First-principles data

formula, symmetry, case, functional, remark, static dielectric constant, lab value
hexagonal lithium niobite, P6_3/mmc, (0001) in-plane biaxial strain of -0.5%, DFT (PBE), -, 15.5, -
monoclinic Al2GaN4Sc, Cm, -, DFT (PBEsol), -, 10.5, -
rhombohedral BN2Sc, R3m, -, DFT (PBE), -, 36.2, -
tetragonal aluminum phosphate, I-4, (001) in-plane biaxial strain of +1%, r2SCAN meta-GGA, -, 3.6, unstrained AlPO4 (phase not stated): static permittivity = 3 (microwave dielectric ceramic)
trigonal Mg3PSb, P3m1, at a pressure of 4 GPa, DFT (PBEsol), doubtful, 21.3, -
hexagonal InGaO3, P63/mmc, +1% uniaxial strain along [0001], DFT (PBEsol), -, 12.8, -
hexagonal MoS2Se2W, P-6m2, (0001) in-plane biaxial strain of -0.5%, PBE+D3(BJ), doubtful, 13.3, -
rhombohedral Al4As3P, R3m, -, DFT (PBEsol), -, 11.3, -
monoclinic Mg2O3Zn, C2/m, (001) in-plane biaxial strain of -2%, DFT (PBEsol), -, 13.1, -
ZrCl4, P2/c, "+2.4% uniaxial strain along [100], other dimensions held", PBE+D3(BJ), -, 5.9, -
trigonal Al2AsSb, P3m1, -, r2SCAN meta-GGA, doubtful, 11.1, -
α-cesium chloride, Pm-3m, (001) in-plane biaxial strain of +1%, DFT-LDA, -, 7.5, unstrained CsCl (Pm-3m): static permittivity = 7.2 (infrared reflectivity oscillator fit)
tetragonal calcium fluoride, P4/mmm, -, DFT (PBEsol), -, 10.9, CaF2 (Fm-3m): static permittivity = 6.8 (at 100 kHz)
tetragonal Ba2O3, I4_1md, -, DFT (PBE), -, 21.5, -
rutile magnesium fluoride, -, -, DFT (PBEsol), -, 5.4, static permittivity = 5.1 (hundreds of MHz to tens of GHz)
AgAlTe2, I-42d, "+3% uniaxial strain along [100], other dimensions held", DFT-LDA, doubtful, 11.2, -
hexagonal zirconium silicate, P-6m2, -, DFT (PBEsol), -, 4.2, "ZrSiO4 (zircon, I41/amd): static permittivity = 12 (293 K)"
cubic boron nitride, F-43m, "under biaxial strain of +3% in the (111) plane, other dimensions fixed", DFT (PBEsol), -, 7.3, "unstrained BN (cubic, F-43m): static permittivity = 7.1 (300 K, IR reflectivity)"
monoclinic Mg5O6Zn, P2/m, -, DFT (PBE), -, 12.7, -
greenockite (cadmium sulfide), -, (11-20) in-plane biaxial strain of +2.4%, DFT (PBEsol), doubtful, 10.1, unstrained CdS (P63mc): static permittivity = 9.53 (compressional-mode transducer orientation)
high-temperature clinoenstatite (MgSiO3), C2/c, -, DFT (PBE), -, 6.9, "MgSiO3 (phase not stated): static permittivity = 6 (ceramic, at 1 MHz)"
trigonal silver aluminum sulfide, P3m1, uniaxially strained by +1% along [1-100], DFT (PBEsol), -, 20.3, -
BIBO (bismuth triborate), -, uniaxially strained by -2.4% along [001], DFT (PBEsol), -, 8.6, "unstrained BiB3O6 (α, C2): static permittivity = 13.8 (single crystal, 298 K, component eps33, constant stress)"
zinc-blende ZnS, -, -, DFT (PBEsol), -, 9.0, "static permittivity = 8.9 (300 K, oscillator fit to infrared reflectivity)"
cristobalite-type BPO4, I-4, -1.6% biaxial strain in the (001) plane, DFT (PBEsol), -, 4.9, -
trigonal S3SeSn2, P3m1, at a pressure of 1.5 GPa, PBE+D3(BJ), doubtful, 17.4, -
orthorhombic bismuth oxybromide, Pnma, "under biaxial strain of +2.25% in the (001) plane, other dimensions fixed", DFT (PBEsol), -, 28.5, -
trigonal SSeW, P-3m1, sheared by +1.5% between the [1-100] and [11-20] axes, PBE+D3(BJ), -, 12.5, -
trigonal S3SeZr2, P3m1, -, PBE+D3(BJ), doubtful, 42.4, -
rhombohedral C2SiTi, R3m, -, r2SCAN meta-GGA, -, 18.0, -
cubic HfMg4N4, P-43m, -, DFT (PBE), -, 11.0, -
B3 beryllium selenide, -, "+2% [110] uniaxial strain, lateral dimensions fixed", DFT (PBEsol), -, 7.8, -